DFT results

According to DFT (LDA), Hg₈WSSe₆ (P3m1, No. 156) (remark: doubtful: it includes the strain energy of another functional's geometry) has a formation energy of 0.26 eV per atom.
According to DFT (PBE), GeZrS₃O (Amm2, No. 38) has a density of 4.027 g/cm³, a mean distance to the nearest neighbour of 2.226 Å, a lattice constant a of 3.559 Å, a lattice constant b of 8.100 Å and a mean distance from the Ge site to its 2 nearest neighbours of 2.308 Å.
According to PBE+D3(BJ), WMoTe₄ (P2₁/m, No. 11) has a formation energy of -0.16 eV per atom.
At the PBE+D3(BJ) level, Al₄P₃As (Amm2, No. 38) shows a volume of 20.9 Å³ per atom.
According to DFT (r2SCAN), AgAuNi₂O₄ (P6₃/mmc, No. 194) has a largest spin moment on one atom of 1.170 μB.
At the MACE-MPA-0 (machine-learned potential) level, NiO (R-3m) (+2.4% biaxial strain in the (11-20) plane, other dimensions held) shows an energy relative to the unstrained cell of 16.48 meV/atom and a mean in-plane stress, positive in tension of 11.20 GPa.
According to DFT (r2SCAN), Hf₃ZrO₈ (C222, No. 21) (remark: doubtful) has a hole mass (harmonic mean over directions) of 1.901 m_e.
According to vdW-DF-cx, cubic perovskite BaSnO₃ has a volume of 14.5 Å³ per atom. When it is measured, the volume is 13.87 Å³/atom (diffraction).